Ta3CrO8 in Immm (in the V3CrO8 lattice) was studied in LDA, where its total magnetic moment per atom equals 0.21 μB per atom.
NaBa4Sb3O in I4/mcm was studied in MACE-MPA-0+D3(BJ) (machine-learned potential), where its lowest ω_opt(Γ) (< 0 if imaginary) equals 30.10 cm-1.
Experimentally, Sc3InC (Pm-3m) has a = 4.54 Å (powder). Within PBEsol, antiperovskite Sc3InC is found to have a calculated density of 4.750 g/cm3, an average nearest-neighbor distance of 2.440 Å, a lattice parameter along the a axis of 4.506 Å and an average nearest-neighbor distance at the 12-coordinate In site of 3.186 Å.
Within PBE, ordered Al0.75Ga0.25N in P3m1 (1.5 GPa) is found to have a relative change in volume ΔV/V0 of -0.779 %.
Within PBE, Li8CoO6 in P63cm (remark: doubtful) is found to have a total magnetic moment per atom of 0.33 μB per atom.
Ge5Si in P3m1 ((11-20) biaxial strain, ε∥ = +2.25%, ε⊥ = 0) was studied in PBE, where its lowest ω_opt(Γ) (< 0 if imaginary) equals 57.71 cm-1.
Within r2SCAN, Li2MgV3O8 in P31c is found to have a largest local spin magnetic moment μ_spin of 1.000 Bohr magnetons.
In the lab, AgCNS (C2/c) shows a volume of 18.00 Å³/atom (293 K, diffraction). AgCNS in P63mc was studied in PBE, where its V/N equals 23.7 Å³ per atom.
Within r2SCAN, SnGe5 in Imm2 (biaxially strained by +2.4% in the (100) plane) is found to have an average DOS within approximately ±0.2 eV of the Fermi level of 0.029 states/eV per atom.
ordered WSe0.25S1.75 in R3m (biaxially strained by +1% in the (0001) plane) was studied in LDA, where its V/N equals 17.7 Å³ per atom.
Ba5MoMn4O15 in Cmmm was studied in PBE+U, where its V/N equals 13.3 Å³ per atom.
Eu2ZnSiP in Cmc21 was studied in PBE+U, where its lattice parameter along the a axis equals 4.105 Å, its b lattice parameter equals 16.12 Å and its unit-cell parameter c equals 7.696 Å.
GaAl2As2P in Cm was studied in PBE (remark: doubtful), where its me* equals 0.35 mₑ.
ordered In0.8Al0.2P0.2As0.8 in Cm ((010) biaxial strain, ε∥ = -3%, ε⊥ = 0) was studied in PBEsol, where its me* equals 0.04 mₑ.
Within vdW-DF-cx, Mn2NiAuSb2 in R3m (biaxially strained by +1% in the (0001) plane) is found to have a total magnetic moment per atom of 1.50 μB per atom.
Within PBEsol, ordered CuIn0.5Al0.5O2 in C2/m (biaxially strained by +1% in the (001) plane) is found to have an energy relative to the unstrained structure of 2.176 meV/atom and an average of the two in-plane principal stresses (tension taken as positive) of 2.933 GPa.
When Al2O3 (phase not stated) is measured, the band gap is 8.8 eV (direct). aluminum(III) oxide (Al2O3) in R3m was studied in rSCAN, where its theoretical electronic band gap equals 4.80 eV.
NdRh2As2 in P4/nmm was studied in PBE, where its total magnetic moment per atom equals 0.70 μB per atom.
Ti4VN5 in Immm was studied in SevenNet-0 (machine-learned potential), where its V/N equals 9.5 Å³ per atom.
ordered ZnS0.5Se0.5 in P63mc was studied in PET-OMat-S (machine-learned potential) (remark: without LO-TO splitting), where its highest optical phonon frequency at Γ equals 316 cm-1.
Within PBE+D3(BJ), hafnium trisulphide (HfS3) in P21/m (uniaxially strained by -1% along [001]) is found to have an energy relative to the unstrained structure of 0.399 meV/atom and a stress along the uniaxial loading direction (positive for tension) of -0.552 GPa.
Within PBE+D3(BJ), ordered HfBr1.5Cl1.5 in Cm (biaxially strained by -2% in the (001) plane) is found to have a maximum first-shell Cl–neighbour separation r_max of 2.541 Å and a relative change in the (001) interplanar spacing of 1.037 %.
Within B3LYP, CaAl2ZrO6 in R32 is found to have a theoretical electronic band gap of 5.58 eV.
Within HSE06@PBE, Cs2PdI6 in I4/mmm is found to have a theoretical electronic band gap of 1.26 eV.
Within LDA, La2Co2O3Se2 in I4/mmm (spins ferromagnetic) (remark: doubtful: it includes the strain energy of another functional's geometry) is found to have a heat of formation of -2.02 eV/atom.
A two-dimensional crystal of NiIBr (under an in-plane biaxial strain of +1%) was studied in PBEsol, where its average nearest-neighbor distance equals 2.590 Å, its geometric thickness (center to center of the outermost atoms) equals 2.829 Å, its shortest I–neighbor distance in the first coordination shell equals 2.652 Å and its maximum first-shell I–neighbour separation r_max equals 2.652 Å.
LaN3O6 in R3m (biaxially strained by -2.4% in the (0001) plane) was studied in PBEsol, where its V/N equals 12.8 Å³ per atom.
Within LDA, famatinite Cu3SbS4 (biaxially strained by +1.5% in the (001) plane) (remark: doubtful) is found to have an average DOS within approximately ±0.2 eV of the Fermi level of 0.219 states/eV per atom.
Cd3MgZn2O6 in P31m (uniaxial [11-20] strain of +1%, laterally clamped) was studied in PBEsol, where its energy relative to the unstrained structure equals 0.625 meV/atom and its stress along the uniaxial loading direction (positive for tension) equals 1.401 GPa.
Within PBEsol, Zr3Ge3N8 in R3 (biaxially strained by +1% in the (0001) plane) is found to have a me* of 2.00 mₑ.
Within PET-OMat-S (machine-learned potential), PbZrO2Se in P4/mmm (7.5 GPa) (remark: without LO-TO splitting) is found to have a highest optical phonon frequency at Γ of 455 cm-1.
In the lab, HfO2 (P21/c) shows a volume of 11.53 Å³/atom (diffraction). Within PBE, monoclinic HfO2 in P21/c is found to have a V/N of 11.8 Å³ per atom.